According to LDA, ZrTiSi in R3m has a mean atomic volume of 18.5 Å^3/atom. According to PBE, MgZn2S2Te in P3m1, No. 156 (constrained to the CdZn2S2Te lattice) has a computed band gap E_g of 0.41 eV. According to PBEsol, rhombohedral aluminium carbide (uniaxial strain ε = +1.6% along [0001]) has a mean atomic volume of 11.6 Å^3/atom. Experiment gives unstrained Al4C3 (R-3m) a volume of 11.42 Å³/atom (diffraction). According to PBE, AlB2-type magnesium diboride has a DOS within ~0.4 eV of E_F of 0.234 states/eV per atom. At the PET-OMAD-S (machine-learned potential) level, CdPbSnSe3 in P3m1, No. 156 shows an elastic modulus C44 of 30.35 GPa, a Poisson's ratio ν_H in the Hill approximation of 0.316, a longitudinal acoustic velocity (polycrystalline average) of 3.427 km/s, a polycrystalline transverse sound velocity of 1.776 km/s and a Debye characteristic temperature from elastic data of 200.8 K. At the PBE level, LiF in Fm-3m (+1.5% uniaxial strain along [001]) (remark: doubtful) shows a hole effective mass (harmonic mean over directions) of 2.334 m0. According to PBEsol, wurtzite silicon carbide (at 2 GPa) has a mean atomic volume of 10.2 Å^3/atom. In experiments on SiC (P63mc) at ambient pressure, the volume is 10.34 Å³/atom (diffraction). At the PBEsol on HSE06 bands + SOC level, zinc-blende ZnS in F-43m (-1.2% biaxial strain in the (001) plane) shows a direction-averaged μ_e at 300 K of 469.8 cm²/Vs, an electron mobility at 300 K averaged over directions in the strained plane of 468.8 cm²/Vs, an out-of-plane electron mobility at 300 K under in-plane strain of 471.7 cm²/Vs, a p-type carrier mobility at 300 K (orientational average) of 58.61 cm²/Vs, an average hole drift mobility in the plane of strain at 300 K of 60.37 cm²/Vs and a hole mobility μ_⊥ at 300 K (perpendicular to the strain plane) of 55.08 cm²/Vs. When unstrained ZnS (cubic, F-43m) is measured, the electron mobility is 165 cm²/(V s) (300 K). When unstrained ZnS (β, zincblende, F-43m) is measured, the hole mobility is 10 cm²/(V s). According to r2SCAN, body-centered cubic tantalum metal (at 3 GPa) has a DOS within ~0.2 eV of E_F of 1.233 states/eV per atom, a Fermi velocity averaged over the Fermi surface of 6.300 10⁵ m/s, an orientationally averaged unscreened plasma frequency of 9.018 eV and a ρ × λ (directional average) of 4.255 10⁻¹⁶ Ω m². Measurements on Ta (Im-3m) at ambient pressure find a plasma energy of 7.2 eV (295 K, Drude fit). According to r2SCAN, YP in Fm-3m has a DOS within ~0.2 eV of E_F of 0.075 states/eV per atom, an orientationally averaged unscreened plasma frequency of 1.724 eV and a ρ × λ (directional average) of 99.20 10⁻¹⁶ Ω m². According to PET-MAD-S 1.6 (machine-learned potential), zinc-blende ZnSe in F-43m (+1.5% biaxial strain in the (001) plane) has a mean atomic volume of 23.0 Å^3/atom. Measurements on unstrained ZnSe (F-43m) find a volume of 22.55 Å³/atom (diffraction). According to PBEsol, hcp magnesium metal in P6_3/mmc, No. 194 has a mean atomic volume of 22.5 Å^3/atom. In the lab, it shows a volume of 23.79 Å³/atom (diffraction).